Computed values

## C5H5NO3S (P21/c, monoclinic), at 3 GPa
HSE06+D3 results
longest distance from O to its first shell of neighbours: 1.451 Å
change in volume: -10.59 %

## In7AlSb8 (Pmm2)
vdW-DF-cx results
remark: doubtful: it includes the strain energy of another functional's geometry
formation energy: 0.01 eV per atom

## 3R graphite (C), uniaxial strain ε = -0.5% along [11-20]
r2SCAN+rVV10 results
lattice constant c: 10.02 Å
density: 2.293 g/cm³
mean distance to the nearest neighbour: 1.414 Å
shortest distance from C to its first shell of neighbours: 1.414 Å
longest distance from C to its first shell of neighbours: 1.419 Å
mean transverse strain: 0.017 %
measured: unstrained C (graphite 3R, R-3m): a = 2.46, c = 10.03 Å; unstrained C (lonsdaleite, P63/mmc): density = 3.51 g/cm³

## Ti3MoAl2 (P4/mmm, tetragonal)
HSE12s results
calculated band gap: 0.00 eV

## C17H15NO4 (P1, triclinic), (001) in-plane biaxial strain of +2%, no out-of-plane cell relaxation
PET-MAD-S 1.6+D3(BJ) (machine-learned potential) results
energy relative to the unstrained cell: 0.538 meV/atom
mean in-plane stress, positive in tension: 0.427 GPa

## RuCu4Ni (Amm2, orthorhombic)
DFT-PBEsol results
density: 9.851 g/cm³
mean distance to the nearest neighbour: 2.491 Å
lattice constant a: 4.211 Å
lattice constant b: 2.503 Å
lattice constant c: 13.24 Å
mean distance from the Cu site to its 12 nearest neighbours: 2.545 Å

## C5H8Cl8V2O5 (P21/c, monoclinic), lattice fixed to that of C5H8Cl8Nb2O5
DFT (LDA) results
calculated band gap: 1.07 eV

## C2H8MgN2O4Se2 (P21/c, monoclinic), at 8 GPa
r2SCAN+D3(BJ) results
mean electron effective mass: 1.10 electron masses

## CdSnO2 (Pmm2, orthorhombic), at 8 GPa
SCAN+rVV10 results
remark: doubtful
hole mass (harmonic mean over directions): 0.380 m_e

## Nb3Ru5Ni4 (Pmmm, orthorhombic), ε_biax = -3% in the (100) plane
DFT-PBEsol results
density of states within about 0.4 eV of the Fermi level: 0.829 states/eV per atom
energy relative to the unstrained cell: 31.80 meV/atom
mean in-plane stress, positive in tension: -13.47 GPa

## CaAl2S4 (I422, tetragonal)
DFT-HSE06 results
calculated band gap: 4.67 eV
measured: CaAl2S4 (Fddd): optical gap = 4.83 eV (at 13 K, by optical absorption, on a single crystal)

## AgGaO2 (P3m1, trigonal)
DFT-r2SCAN results
remark: doubtful
hole mass (harmonic mean over directions): 2.683 m_e